formula & symmetry & case & functional & cell volume per atom [Å³/atom] & lab value \\
\hline
tetragonal intermetallic GaSnBi & I4mm & - & DFT-HSE06 & 25.6 & - \\
SiO2 & Ama2 & - & DFT-PBEsol & 15.5 & SiO2 (P3221): volume 13.03 Å³/atom (diffraction) \\
monoclinic silver antimony sulfide & C2/c & +2.4% biaxial strain in the (100) plane & PET-OMat-S (machine-learned potential) & 25.2 & unstrained AgSbS2 (C2/c): volume 23.17 Å³/atom (diffraction) \\
rhombohedral Hg$_2$Cd$_3$Se$_3$Te$_2$ & R3m & at 4 GPa & SevenNet-0 (machine-learned potential) & 24.5 & - \\
rhombohedral SnPb$_4$Se$_2$Te$_3$ & R3m & at 2 GPa & DFT-HSE06 & 30.6 & - \\
Zr2AgAuCd4 & Amm2 & - & DFT-PBEsol & 19.6 & - \\
cubic MgMo$_5$Se$_8$ (magnesium molybdenum selenide) & F$\bar{4}$3m & - & DFT-r2SCAN & 21.6 & - \\
Fe2Co5Ni2Si & P4/mmm & - & PET-OMat-S (machine-learned potential) & 11.0 & - \\
Ca3SbBrCl2 & P4/mmm & - & BEEF-vdW & 32.1 & - \\
SrH2 & P63/mmc & - & AM05 & 13.8 & SrH2 (Pnma): volume 14.93 Å³/atom (293 K, diffraction) \\
triclinic Cd$_2$CuC$_{10}$N$_4$O$_8$H$_{14}$Cl$_4$ & P$\bar{1}$ & - & DFT-HSE06 & 13.1 & volume 12.39 Å³/atom (190 K, diffraction) \\
chalcopyrite ZnGeAs2 & I-42d & - & vdW-DF-C09 & 23.2 & volume 22.40 Å³/atom (diffraction) \\
monoclinic MoTaY$_2$CSi$_2$ & Cm & - & HSE12+SOC & 17.9 & - \\
orthorhombic intermetallic MgRuGa & Amm2 & - & r2SCAN+D3(BJ)-ATM & 14.6 & - \\
tetragonal Al$_2$HgPo$_4$ & I$\bar{4}$ & - & DFT-PBEsol & 34.4 & - \\
hexagonal intermetallic Au$_2$InGa$_2$ & P6$_3$/mmc & - & optB86b-vdW & 20.4 & - \\